Computed values

Compound, Symmetry, Case, Method, Remark, Result, measured
trigonal Mg6Ir2Rh, No. 164, -, PET-OMAD-S (machine-learned potential), -, G_Hill 45.66 GPa; E_VRH 117.2 GPa; c11 174.4 GPa; c12 72.85 GPa; c13 38.92 GPa; c33 166.1 GPa, -
rhombohedral Ba2BiTaO6, -, "Ni_{Bi} defect, substitution level 1/4", r2SCAN+rVV10, "doubtful: the moment doesn't fit the electron count, so bands are partly filled on this k-mesh", net magnetic moment of the simulation cell (spin only) 2.25 Bohr magnetons; maximum spin magnetic moment on a single atom 1.728 Bohr magnetons, -
ilmenite NiTiO3, R-3, "Au substituting for Ti, 1 in 8", mTASK, "doubtful: the run may have ended in a false, metastable or unconverged electronic or spin state", net magnetic moment of the simulation cell (spin only) 17 Bohr magnetons, -
Rh2AgSn4, R-3m, -, DFT (PBEsol), -, softest optical mode frequency at q = 0 (negative if unstable) 63.94 1/cm, -
Sc4GeS2, P21/m, "neutral Ge vacancy, 28-atom cell", DFT (PBEsol), -, electronic density of states near the Fermi level (within about 0.4 eV) 0.682 states/eV per atom, -
VCoSi, P-62m, -, r2SCAN meta-GGA, -, electronic density of states near the Fermi level (within about 0.4 eV) 0.753 states/eV per atom; spin polarisation near the Fermi level 22.91 %; maximum spin magnetic moment on a single atom 1.015 Bohr magnetons, -
scheelite-type calcium molybdenum oxide, -, -, B3PW91, -, theoretical widest band gap in the vicinity of the Fermi level 5.159 eV; theoretical energy gap between occupied and unoccupied states 5.159 eV, "band gap 4.76 eV (single crystal, optical absorption edge)"
orthorhombic BaCaZnP2(100) surface, No. 36, 6.3 Å thin film, HSE06 hybrid DFT, -, avg. NN distance rNN 2.601 Å; film thickness measured between the outermost atomic centers 4.498 Å; smallest interatomic separation 2.322 Å, -
tetragonal Ti3InAl2(101) surface, No. 123, 8.4 Å thin film, vdW-DF3-opt1, -, workfunction 4.03 eV, -
Ta12Sn3Au, Fm-3, -, optB88-vdW, doubtful: it includes the strain energy of another functional's geometry, mixing enthalpy with respect to Pm-3n Ta3Sn and Pm-3n Ta3Au 20.96 meV/atom, -
AlB2-type tungsten diboride, No. 191, -, MN12-SX, -, theoretical energy band gap 0.00 eV, "WB2 (P63/mmc): band gap 0 eV (metallic, no gap)"
Sr2Sc4S5O3, Amm2, -, r2SCAN meta-GGA, -, reciprocal of the direction-averaged inverse hole effective mass 0.851 m₀, -
tetragonal Sc5As4Se(110) surface, No. 87, 6.0 Å thin film, r2SCAN+D3(BJ)-ATM, -, workfunction 3.79 eV, -
hexagonal Ta4Cr3, No. 191, -, HISS, -, electronic density of states near the Fermi level (within about 0.4 eV) 0.517 states/eV per atom, -
Sr6RhGa2, P31m, "neutral Sr vacancy (11-fold site), 27-atom cell", DFT (PBEsol), -, electronic density of states near the Fermi level (within about 0.4 eV) 0.739 states/eV per atom, -
cubic ScHfRhZn, No. 216, "neutral Vac_{Zn} defect, relative to the pure elements, supercell of 32 atoms", r2SCAN+SOC, doubtful: it includes the strain energy of another functional's geometry, defect formation energy 0.99 eV, -